Computed values

| formula | symmetry | system | theory | remark | average volume per atom [Å³ per atom] | expt. |
|---|---|---|---|---|---|---|
| rhombohedral SrCu2Ge | #166 | - | N12 | - | 19.9 | - |
| MnP-type PtGe | - | - | r²SCAN | - | 16.4 | volume = 16.14 Å³/atom (diffraction) |
| orthorhombic K2Na2Mg3ZnP4 | #42 | - | r²SCAN | - | 22.7 | - |
| Zn2Hg2SeS2Te | Pm | - | GGA-PBEsol | - | 25.0 | - |
| tetragonal ordered Sc0.5Al0.5N | #115 | - | PET-MAD-S 1.6 (machine-learned potential) | - | 12.4 | - |
| trigonal InGa5As6 | #157 | - | GGA-PBEsol | - | 23.5 | - |
| Ba3Ti2O7 | I4/mmm | - | HSE | - | 14.1 | - |
| Cu2In | Cmcm | at 2 GPa | WC | - | 14.6 | - |
| tetragonal K2MgCdSb2 | #115 | - | GGA-PBEsol | - | 31.1 | - |
| rhombohedral CaHgAsCl | #166 | - | SCAN+rVV10 | - | 24.6 | - |
| trigonal LaPbSbO6 | #149 | pressurized to 5 GPa | MACE-MPA-0+D3(BJ) (machine-learned potential) | - | 14.4 | - |
| tetragonal BaSrWMoO8 | #82 | - | HSE | - | 15.9 | - |
| orthorhombic GaAl2P3 | #44 | pressurized to 8 GPa | LDA | - | 18.6 | - |
| orthorhombic TiFe2Co2Au | #44 | (001) biaxial strain, ε = +2% | GGA-PBEsol | doubtful | 12.6 | - |
| Si3GeO8 | Pmmm | - | r²SCAN+D3(BJ) | - | 8.1 | - |
| monoclinic ordered BeTe0.25S0.75 | #6 | - | r²SCAN+D3(BJ) | - | 17.8 | - |
| tetragonal MgSi4 | #87 | - | BLYP | - | 17.9 | - |
| tetragonal MoNi3Zn2 | #123 | - | GGA-PBEsol | - | 11.9 | - |
| orthorhombic Au3PS4 | #31 | - | HSE | - | 25.8 | - |
| monoclinic VMoGe4 | #12 | - | HISS | - | 14.3 | - |
| trigonal CsNaAg2Se2 | #164 | - | r²SCAN | - | 26.8 | - |
| tetragonal ordered AlSb0.5As0.5 | #123 | -1.2% strain applied along the [110] axis | r²SCAN | - | 20.9 | - |
| Ta4SnC2As | P-6m2 | - | r²SCAN | - | 15.0 | - |
| orthorhombic AgGa2Al5 | #69 | - | HSE03 | - | 16.8 | - |
| GaSiS | R-3m | - | optPBE-vdW | - | 22.4 | - |
| tetragonal AuAsO4 | #82 | - | r²SCAN | - | 13.6 | - |
| CaNi2Ge2 | I4/mmm | - | LAK | - | 17.0 | - |
| monoclinic Ba2MgIn3 | #8 | - | r²SCAN+D3(BJ)-ATM | - | 32.5 | - |
| BeZnTe2 | R3m | - | r²SCAN | - | 25.6 | - |
| MnP-type NiSi | #62 | +2% strain applied along the [100] axis | MS-PBEl | - | 11.9 | unstrained NiSi (Pnma): volume = 12.10 Å³/atom (diffraction) |
| trigonal ZnSe | #156 | (0001) biaxial strain, ε = +2% | r²SCAN | - | 23.4 | unstrained ZnSe (F-43m): volume = 22.76 Å³/atom (diffraction) |
| orthorhombic Pb4SnS3Se2 | #44 | - | SevenNet-l3i5 (machine-learned potential) | - | 27.8 | - |